Calculated properties

compound; space group; system; functional; remark; result; experimental value
tetragonal Fe2ZnSi; P4/mmm; -; PBEsol+SOC; -; calculated bandgap 0.00 eV; -
NaCl-type InSb; -; -; DFT-r2SCAN; -; bulk modulus K 55 GPa; InSb (F-43m): bulk modulus 47.3 GPa
tetragonal ordered Zr0.5Ti0.5Al3; P4/nmm; SL with (m, n) = (2, 2); DFT (LDA); -; volume per atom 15.7 Å3/atom; -
orthorhombic TiNiGe; Pnma; -; r2SCAN+rVV10; -; volume per atom 13.6 Å3/atom; -
rhombohedral MoTe2F; R-3m; -; BLYP; doubtful: the cell's symmetry or starting geometry may have kept it from a lower structure; DOS near EF (about ±0.4 eV) 0.568 states/eV per atom; -
Cr2CN; P-6m2; 1 + 1 superlattice; DFT-r2SCAN; -; DOS near EF (about ±0.4 eV) 0.509 states/eV per atom; -
CrFePt6; P4/mmm; 1 + 1 superlattice; DFT-PBEsol; -; volume per atom 14.4 Å3/atom; -
MoPt2; I4/mmm; -; EAM (force field); -; "elastic stiffness c44 70.92 GPa; VRH Poisson's ratio 0.406; longitudinal sound speed in the polycrystalline material 3.929 km/s; S-wave velocity of the polycrystalline material 1.566 km/s; elastic Debye temperature θD 212.7 K"; -